Simulation summary

## ordered TiMo₀.₅W₀.₅Ge₂Si₂ (#5)
PET-MAD-S 1.6 (machine-learned potential) results
bulk modulus B: 155 GPa

## zinc-blende SiC, substitutional Ga impurity at the Si site, substituted fraction x = 1/16
HSE06+D3(BJ) results
calculated largest energy gap near the Fermi level: 1.990 eV
calculated gap between the highest occupied and lowest unoccupied levels: 0.000 eV
max. atomic spin moment m_s: 0.072 Bohr magnetons
experiment: undoped SiC (F-43m): band gap 2.3 eV

## CsO₃Cl (#31)
PBE results
mean atomic volume: 21 A^3/atom
experiment: CsO3Cl (R3m): volume 19.67 Å³/atom (298 K, diffraction)

## θ-TaN(112̄0) surface, 13.2 Å slab
LDA results
average DOS within approximately ±0.2 eV of the Fermi level: 0.380 states/eV per atom

## AlVC2 (P63mc)
PBEsol results
softest optical mode frequency at q = 0 (negative if unstable): 117.2 cm^-1

## ZrOSe (#129), neutral H interstitial defect, 24-atom supercell
PBEsol results
calculated gap between the highest occupied and lowest unoccupied levels: 0.000 eV

## monoclinic ZrO₂(0 0 1) surface (#14), 7.8 Å slab
LDA results
remark: doubtful: it includes the strain energy of another functional's geometry
specific surface energy: 1.8 J/m2
experiment: ZrO2 (monoclinic, P21/c): mean surface energy 3.4 J/m² (surface enthalpy, anhydrous surface, averaged over facets, calorimetry on nanoparticles)

## TiNbVTaO8 (Pm)
WC results
average DOS within approximately ±0.4 eV of the Fermi level: 0.390 states/eV per atom
spin polarization near the Fermi level: 45.95 %
max. atomic spin moment m_s: 1.580 Bohr magnetons

## ordered In₀.₅Ga₀.₅P₀.₅As₀.₅ (#24), substitutional Si impurity at the As site, substituted fraction x = 1/8
r2SCAN results
substitution energy E_sub: 1.8 eV

## TiBiRu2O6 (R3)
optB88-vdW results
magnetic moment per atom: 0.1 μB per atom

## GaSb (#156), substitutional Cd impurity at the Ga site, substituted fraction x = 1/18
PBE+D3 results
remark: doubtful: it includes the strain energy of another functional's geometry
substitution energy E_sub: 0.5 eV

## ordered Mg₀.₅Cd₀.₅Te(112̄0) surface (#160), 4.6 Å slab
HSE06@PBE results
electron affinity χ: 3.1 eV

## Al2PAs (Pmn21), (110) surface, 3.4 Å film
PBE results
remark: doubtful: it includes the strain energy of another functional's geometry
specific surface energy: 0.6 J/m2

## SnBiInTe₄ (#160)
rev-vdW-DF2 results
formation energy from the elements: -0.3 eV per atom

## LiCoAs(0 0 1) surface (#129), 6.1 Å slab
LDA results
remark: doubtful: it includes the strain energy of another functional's geometry
specific surface energy: 0.5 J/m2

## BaHg(1 1 0) surface (#221), 17.3 Å slab
PW91 results
average DOS within approximately ±0.2 eV of the Fermi level: 0.832 states/eV per atom

## Cr₃NiSb₄(101̄0) surface (#164), 3.4 Å slab
PBEsol results
average distance from each atom to its closest neighbor: 2.496 Å
vertical distance between the film's topmost and bottommost nuclei: 2.695 Å
minimum distance between any two atoms: 2.438 Å

## Cd₄Hg₂S₃Se₃ (#156), neutral Li interstitial defect, 36-atom supercell
r2SCAN results
maximum host-atom displacement Δr_max: 0.146 Å

## Hf4CN2 (I4/mmm), O substituting for N, 1 in 10
SevenNet-l3i5 (machine-learned potential) results
substitution energy E_sub: -0.8 eV

## RuCo₃GeSi₃ (#146)
r2SCAN results
average DOS within approximately ±0.4 eV of the Fermi level: 0.396 states/eV per atom
spin polarization near the Fermi level: -31.58 %
max. atomic spin moment m_s: 0.703 Bohr magnetons

## PtHg₄ (#229), substitutional Pd impurity at the Pt site, substituted fraction x = 1/5
PBE results
remark: doubtful: it includes the strain energy of another functional's geometry
substitution energy E_sub: -0.1 eV

## YP₂ (#62)
PET-OMat-S (machine-learned potential) results
mean atomic volume: 19 A^3/atom

## InTe (#194), 2D form, 1 layer thick
PBE+D3(BJ) results
average distance from each atom to its closest neighbor: 2.825 Å
vertical height h between the lowest and highest atoms: 5.604 Å
a: 4.314 Å

## V₂RuFe(1 1 0) surface (#123), 4.1 Å slab
PBE results
remark: doubtful: it includes the strain energy of another functional's geometry
specific surface energy: 2.5 J/m2

## ZrSSe (#156), 2D form, 1 layer thick
r2SCAN+D3(BJ) results
remark: doubtful
ionization energy: 6.2 eV

## GeTiO₄(1 0 0) surface (#65), 12.8 Å slab
PBEsol results
specific surface energy: 0.6 J/m2

## ordered Sn₀.₅Si₀.₅SSe (#5), substitutional Cl impurity at the Se site, x_Cl = 25%
r2SCAN results
M_tot per cell: 1 Bohr magnetons
max. atomic spin moment m_s: 0.320 Bohr magnetons

## Cd3Br4Cl2 (P-1)
PET-OMat-S+D3(BJ) (machine-learned potential) results
mean atomic volume: 28 A^3/atom

## Hf₂ZrTa₃N₆ (#156), neutral Hf-site vacancy (site 2 of 2), 48-atom supercell, elemental reference states
PET-MAD-S 1.6 (machine-learned potential) results
defect formation enthalpy ΔH_f: 2.0 eV

## Hf3Ru3BiAs2 (P3)
PET-OMat-S (machine-learned potential) results
formation energy from the elements: -0.5 eV per atom

## Ti2CoAl3 (P4mm)
PBEsol results
elastic modulus C33: 140.8 GPa
elastic modulus C44: 64.90 GPa
Poisson's ratio (Hill): 0.340
v_L (polycrystal): 6.460 km s⁻¹
polycrystalline shear wave velocity: 3.184 km s⁻¹
Debye temperature from elastic wave velocities: 437.0 K

## BiSbSTe₂ (#160)
r2SCAN+D3(BJ) results
a: 4.203 Å
cell length c: 30.16 Å